Task: estimate the rVV10 result for fcc Ar (space group No. 225).
Answer: calculated Eg 8.31 eV
Experimentally, it has a band gap of 14.2 eV (exciton series limit in absorption and reflection).

Task: estimate the HISS result for hafnium telluride (HfTe) (space group No. 129) ((001) in-plane biaxial strain of +3.6%, no out-of-plane cell relaxation).
Answer: calculated Eg 0.00 eV

Task: estimate the PET-OMat-S (machine-learned potential) result for strontium bismuth sulfide (SrBi2S4) (space group No. 166) (R-3m configuration, 20% heteroatomic pairs) (remark: doubtful: it includes the strain energy of another functional's geometry).
Answer: ΔHf -0.65 eV per atom

Task: estimate the GGA-PBEsol result for Ta3Fe5 intermetallic (space group No. 65).
Answer: ΔHf -0.14 eV per atom

Q: What does MACE-MPA-0 (machine-learned potential) give for Fe2Pd3Pt2Ni intermetallic (space group No. 38) (under uniaxial strain of -1.5% in the [010] direction)?
A: The E_strained − E_unstrained is 2.378 meV per atom and the stress along the uniaxial loading direction (positive for tension) is -3.688 GPa.

Task: estimate the SCAN0 result for potassium barium tin iodide (K2BaSnI6) (space group No. 146) (pressurized to 4 GPa).
Answer: calculated minimum direct energy gap 4.288 eV

Task: estimate the r²SCAN result for wurtzite ZnO (ε_biax = -2.4% in the (10-10) plane).
Answer: hole eff. mass (directional harmonic avg.) 0.574 m₀, E_strained − E_unstrained 7.954 meV per atom and direction-averaged in-plane stress σip (positive for tension) -4.376 GPa
In the lab, unstrained ZnO (wurtzite, P63mc) shows a hole mass of 0.59 m_e (single value).

Task: estimate the GGA-PBEsol result for magnesium cadmium tin oxide (MgCd2Sn2O5) (space group No. 8).
Answer: hole eff. mass (directional harmonic avg.) 1.339 m₀

Q: What does HSE give for a sheet of ScGeBiTe4 (+0.5% biaxial strain in its plane) (remark: doubtful)?
A: The ionisation energy is 6.21 eV.

Task: estimate the r²SCAN+rVV10 result for Sn2GeTe6 (space group No. 164).
Answer: density of states within about 0.2 eV of the Fermi energy 0.517 states/eV per atom

Task: estimate the GGA-PBEsol result for SrLa2SnO6 (space group R-3).
Answer: me* 0.48 m₀

Q: What does r²SCAN give for YCo2NiGa4 intermetallic (space group No. 166)?
A: The lattice parameter along the a axis is 4.018 Å, the unit-cell parameter c is 25.50 Å, the density is 7.607 g/cm3 and the average nearest-neighbor distance is 2.489 Å.

Q: What does GGA-PBEsol give for MgTaPdAu intermetallic (space group No. 99)?
A: The cell volume per atom is 16.3 A^3/atom.

Q: What does vdW-DF-cx give for magnesium copper silver iodide (MgCuAgI4) (space group No. 40) (remark: doubtful: it includes the strain energy of another functional's geometry)?
A: The energy difference ΔE with respect to the I-4 ordered configuration is 5.977 meV per atom.

Task: estimate the r²SCAN result for gold silver fluoride (AuAgF6) (space group No. 147).
Answer: cell volume per atom 16.7 A^3/atom

Q: What does r²SCAN give for Co2Ni2AgAl5 intermetallic (space group No. 10) (pressurized to 2 GPa)?
A: The cell volume per atom is 12.2 A^3/atom.